Calculated properties

formula & symmetry & case & functional & remark & magnetization M [μB per atom] & measured \\
\hline
cubic Fe1 Pb1 Ru2 & Fm-3m & - & PBE & - & 1.1 & - \\
(11-20)-oriented trigonal Cu1 Fe1 O1 Se1 surface & P3m1 & d_slab = 7.0 Å & r2SCAN & not the ground state & 1.0 & - \\
VPtSSe3 & Pm & sheet, 2 layers & LDA & - & 0.1 & - \\
CdCl2-type NiI2 & R-3m & sheet, 1 layer & LDA (VWN) & not the ground state & 0.7 & - \\
(110)-oriented tetragonal Fe1 Nb1 Zn2 surface & P4/mmm & d_slab = 3.9 Å & PBEsol & - & 0.6 & - \\
double perovskite LiLa2RuO6 & - & - & PBE & not the ground state & 0.3 & - \\
(111)-oriented L12 MnPt3 surface & - & d_slab = 11.2 Å & PBEsol & - & 1.1 & - \\
LuFe2B2C & Fmmm & - & SCAN & - & 0.6 & - \\
(110)-oriented tetragonal O4 Ta1 Ti1 surface & I41md & d_slab = 4.8 Å & PBE & - & 0.2 & - \\
(111)-oriented L12 Ni3Pt surface & - & d_slab = 6.3 Å & revPBE & - & 0.7 & - \\
tetragonal Eu1 Ga4 & I4/mmm & - & PBEsol & - & 1.4 & saturation moment per atom = 1.4 μB (BaAl4-type tetragonal, single crystal, in a saturating field, 2 K, isothermal magnetisation) \\
NiO8Cl2 & R-3 & sheet, 1 layer & LDA+U & - & 0.2 & - \\
tetragonal Ho1 N2 Y1 & P4/mmm & - & PBEsol & - & 1.0 & - \\
cubic Pt3 V1 & Pm-3m & - & PBE & - & 0.3 & saturation moment per atom = 0.0253 μB (Cu3Au type, atomically ordered) \\
Sr3Fe2O5 & Immm & - & HSE06 & - & 0.8 & - \\
cubic Co & Fm-3m & - & PBEsol & - & 1.6 & saturation moment per atom = 1.7 μB (close-packed cubic) \\
Co1 Si2 & - & (110)-oriented film, thickness ~8 Å, Cu replacing the outermost Si atoms & LDA & - & 0.0 & - \\
(111)-oriented α-Fe surface & - & d_slab = 4.9 Å & PBE & - & 2.7 & - \\
(0001)-oriented D019 WCo3 surface & - & d_slab = 8.2 Å & PBE & - & 0.3 & - \\
orthorhombic Fe2 Pd1 Pt1 & Pmmm & - & PBEsol & - & 1.6 & - \\
(010)-oriented orthorhombic Cr1 N3 Ti2 surface & Immm & d_slab = 8.3 Å & PBEsol & - & 0.4 & - \\
(110)-oriented cubic In1 Mn1 Ni2 surface & Fm-3m & d_slab = 4.3 Å & PBE & - & 1.2 & - \\
vacancy-ordered double perovskite Cs2MoCl6 & Fm-3m & (111) surface, 18.4 Å film & PBE & - & 0.2 & - \\
hexagonal Mn1 Te2 Zr6 & P-62m & - & PBEsol & - & 0.2 & - \\